Computed values

Crystal; Symmetry; Case; lab value; Method; Remark; Result
Ni2SO; P4/mmm, tetragonal; -; -; WC; doubtful; "D(E) averaged from about 0.2 eV below to about 0.2 eV above EF 0.806 states/eV per atom; ⟨vF⟩ 4.711 10⁵ m/s"
TiCo; Pm-3m; -3% biaxial strain in the (001) plane; -; LDA; "not the ground state; doubtful"; magnetic moment 0.00 μB per atom
ordered Sr0.5Ca0.5RuO3; I-42m, tetragonal; -0.5% (001) biaxial strain; -; SevenNet-l3i5 (machine-learned potential); -; "E_strained − E_unstrained 0.389 meV per atom; average in-plane stress (tensile positive) -1.014 GPa"
PbO; Pmn2_1, orthorhombic; cell parameters taken from SnO; unstrained PbO (tetragonal alpha-PbO (litharge), P4/nmm): band gap = 1.8 eV (single crystal, reflectivity); rev-vdW-DF2; -; calculated Eg 1.62 eV